First-principles data

wurtz-stannite Ag₂CdGeS₄ by DD-RSH-CAM -> theoretical maximum bandgap in the neighbourhood of the Fermi energy 2.214 eV, theoretical occupied-unoccupied gap 2.214 eV [experiment: Ag2CdGeS4 (orthorhombic, Pna2_1, Pna21): band gap 2.32 eV]
(110)-oriented tetragonal HfZr₄Zn surface (space group P4/mmm), film thickness 4.4 Å by DFT (PBEsol) -> work function Φ 3.97 eV
Nb2CN (space group P-6m2) by DFT (PBEsol) -> D(E) averaged from about 0.4 eV below to about 0.4 eV above EF 0.496 states/eV per atom
rhombohedral Ga₂NP (space group R3m) by DFT (r2SCAN) -> unit cell dimension a 3.527 Å, cell parameter along the c axis 34.78 Å
orthorhombic Hf₅Ga₂Sb (space group Fmmm) by hybrid DFT (HSE06) -> D(E) averaged from about 0.4 eV below to about 0.4 eV above EF 0.751 states/eV per atom
tetragonal Hf₂NbCN₂ (space group I4mm) by PET-OMat-S (machine-learned potential) -> shear modulus (VRH average) 148.5 GPa, Young's modulus E in the Hill approximation 373.4 GPa, second-order elastic constant C11 453.1 GPa, second-order elastic constant C12 203.9 GPa, second-order elastic constant C13 126.6 GPa, second-order elastic constant C33 492.3 GPa
orthorhombic BaMg₅Al₂ (space group Immm), strontium incorporated on the barium sublattice (Sr_{Ba}), dopant: Sr, 25% by rev-vdW-DF2 -> D(E) averaged from about 0.4 eV below to about 0.4 eV above EF 0.429 states/eV per atom
NbMo2 (space group I4/mmm), (001) surface, 4.8 Å film by DFT (LDA) (remark: doubtful: it includes the strain energy of another functional's geometry) -> E_surf 3.96 J m-2
tetragonal USbBi (space group P4/nmm) by PBEsol+SOC -> D(E) averaged from about 0.4 eV below to about 0.4 eV above EF 1.703 states/eV per atom, highest spin magnetic moment among all atomic sites 1.622 Bohr magnetons, largest orbital moment magnitude on any atom 2.819 Bohr magnetons
(100)-oriented orthorhombic Pd₃Bi surface (space group Pmma), film thickness 7.0 Å by HSE12 -> work function Φ 4.63 eV
Mg2Y3In (space group P4/mmm) by r²SCAN+D3(BJ)-ATM -> volume per atom 26.8 Å3/atom
Fe2PtNi (space group I4/mmm) by PET-OMat-S (machine-learned potential) -> shear modulus (VRH average) 87.57 GPa, Young's modulus E in the Hill approximation 225.3 GPa, second-order elastic constant C11 222.5 GPa, second-order elastic constant C12 137.3 GPa, second-order elastic constant C13 140.9 GPa, second-order elastic constant C33 322.8 GPa
monoclinic In₇GaP₆Sb₂ (space group Cm) by hybrid DFT (HSE06) -> theoretical maximum bandgap in the neighbourhood of the Fermi energy 0.962 eV, theoretical occupied-unoccupied gap 0.962 eV
HfTaGe (space group I4/mmm), Zn substituting for Ge, 1 in 10 by DFT (r2SCAN) -> D(E) averaged from about 0.4 eV below to about 0.4 eV above EF 0.506 states/eV per atom
KInGe2O6 (space group C2/c), (001) surface, 8.2 Å film by HISS -> theoretical direct gap Eg,dir 3.142 eV
tetragonal lanthanum vanadate (space group I4₁/amd), zinc incorporated on the vanadium sublattice (Zn_{V}), substituted fraction x = 1/6 by WC -> theoretical maximum bandgap in the neighbourhood of the Fermi energy 2.498 eV, theoretical occupied-unoccupied gap 0.000 eV [experiment: undoped LaVO4 (monoclinic monazite, P21/c): band gap 3.4 eV (powder, 300 K, diffuse reflectance)]